Computed values

PBE run on magnesium zinc oxide Mg3ZnO4 in C2/m finished: volume per atom = 9.7 Å³ per atom
PBE+D3 run on Al4TeSe2S in P3m1 finished: volume per atom = 26.1 Å³ per atom
PET-MAD-S 1.6 (machine-learned potential) run on copper aluminum titanium oxide CuAlTi2O6 in R3, (0001) biaxial strain, ε = -1.5% finished: volume per atom = 9.6 Å³ per atom
LDA run on baddeleyite (ZrO2), +2% axial strain in the [001] direction finished: volume per atom = 11.5 Å³ per atom; vs measured: unstrained ZrO2 (P21/c): volume = 11.88 Å³/atom (diffraction)
GFN1-xTB (tight binding) run on gamma-CuI in F-43m finished: volume per atom = 29.7 Å³ per atom; vs measured: volume = 27.74 Å³/atom (diffraction)
PBEsol run on Cd2SeTe in P3m1, at 4 GPa finished: volume per atom = 29.2 Å³ per atom
rVV10 run on Sn3SiC2 in P3m1 finished: volume per atom = 19.7 Å³ per atom
PBEsol run on TaNbRu2Co2 in Imm2, -0.5% uniaxial strain along [010] finished: volume per atom = 13.7 Å³ per atom
PET-OMat-S (machine-learned potential) run on NbRu2Mo in P4mm finished: volume per atom = 15.8 Å³ per atom
PBE run on Co in Fm-3m, +0.75% axial strain in the [111] direction finished: volume per atom = 10.9 Å³ per atom; vs measured: unstrained Co (Fm-3m): volume = 11.13 Å³/atom (diffraction)
rigid-ion Morse (force field) run on MgZnO2 in R3m, at 4 GPa finished: volume per atom = 11.6 Å³ per atom
PBE run on Hf2ZrCrN4 in Pmm2 finished: volume per atom = 11.3 Å³ per atom
MACE-MPA-0 (machine-learned potential) run on Co-Pt-Pd compound Co7PtPd6 in P4/mmm finished: volume per atom = 13.4 Å³ per atom
PET-OMat-S (machine-learned potential) run on tin oxide SnO2 in P6_222 finished: volume per atom = 23.1 Å³ per atom; vs measured: SnO2 (P42/mnm): volume = 11.92 Å³/atom (diffraction)
PBE run on Cd3Zn2S5 in R3m, +2% uniaxial strain along [11-20] finished: volume per atom = 23.8 Å³ per atom
RPBE run on Al-In compound Al3In in I4/mmm, (001) biaxial strain, ε = +2% (remark: doubtful: the k-mesh, or the interpolation on it, may be too coarse) finished: volume per atom = 20.0 Å³ per atom
SevenNet-l3i5 (machine-learned potential) run on sodium silver chloride Na2Ag3Cl5 in C2/m, (100) biaxial strain, ε = -2% finished: volume per atom = 22.3 Å³ per atom
PBEsol run on indium gallium aluminum nitride In2GaAl3N6 in Cm, +1.6% axial strain in the [010] direction finished: volume per atom = 12.3 Å³ per atom
PBE run on SnGeSe2 in R-3m, +0.75% axial strain in the [1-100] direction finished: volume per atom = 25.3 Å³ per atom
PET-OMAD-S (machine-learned potential) run on PbSiGeC in R3m finished: volume per atom = 19.7 Å³ per atom
PBE run on zinc tin oxide ZnSnO3 in R32, (0001) biaxial strain, ε = -2.4% finished: volume per atom = 11.6 Å³ per atom
rev-vdW-DF2 run on PtTe2 in P-3m1, +1% uniaxial strain along [0001] finished: volume per atom = 25.2 Å³ per atom; vs measured: unstrained PtTe2 (P-3m1): volume = 24.43 Å³/atom (diffraction)
PBEsol run on Sc4InAl2GaN8 in P2/m, +2% axial strain in the [010] direction finished: volume per atom = 10.6 Å³ per atom
PBE run on GeO2 in P6_322 finished: volume per atom = 18.2 Å³ per atom; vs measured: GeO2 (P42/mnm): volume = 9.20 Å³/atom (diffraction)
r2SCAN+D3(BJ) run on W2S3Se in P3m1 finished: volume per atom = 18.6 Å³ per atom
SevenNet-l3i5 (machine-learned potential) run on LaNbO4 in P-4m2, at 6 GPa (remark: doubtful) finished: volume per atom = 11.1 Å³ per atom; vs measured: LaNbO4 (C2/c) at ambient pressure: volume = 13.95 Å³/atom (diffraction)
PET-OMAD-S (machine-learned potential) run on yttrium gallium aluminum nitride YGa2Al3N6 in P3m1, (11-20) biaxial strain, ε = +2% finished: volume per atom = 12.2 Å³ per atom
PET-OMat-S (machine-learned potential) run on GaAl2N2P in P2_1 finished: volume per atom = 13.6 Å³ per atom
PBEsol run on niobium cobalt silicide NbCoSi2 in P4/mmm finished: volume per atom = 12.9 Å³ per atom
PBE run on yttrium manganese sulfide YMnS3 in P6_3/mmc finished: volume per atom = 22.2 Å³ per atom
MACE-MPA-0 (machine-learned potential) run on hcp Al, initial structure: hcp finished: volume per atom = 16.5 Å³ per atom; vs measured: Al (Fm-3m): volume = 16.60 Å³/atom (diffraction)
PBEsol run on hafnium tin oxide HfSn3O8 in P-4m2 finished: volume per atom = 11.3 Å³ per atom